Formula; Symmetry; System; experiment; Functional; Remark; V/N [A^3/atom]
BaMoV2O8; P-3m1; -; -; CHGNet 0.3.0 (machine-learned potential); -; 17.0
Sr2Ga2Bi; Cmmm; +3% biaxial strain in the (001) plane; -; HSEsol+SOC; -; 29.1
Zr3Pd4Si4; Immm; -; -; HSE12; -; 16.0
C3H5NS2; P-1; at 4.5 GPa; C3H5NS2 (P-1) at ambient pressure: volume = 11.34 Å³/atom (120 K, diffraction); rVV10; -; 9.2
ordered Hg0.25Zn0.75Se; I-42m; -; -; DFT-HSE06; -; 24.6
LaY2RhPd2Sn3; Amm2; -; -; DFT (LDA); -; 21.1
C7H7IN2S; P-1; at 2 GPa; -; rVV10; -; 11.0
NbW2AgAl5; C2; -0.5% biaxial strain in the (100) plane; -; DFT-PBEsol; doubtful: it relaxed to a cell whose proportions differ from the given one's by over 8%; 15.7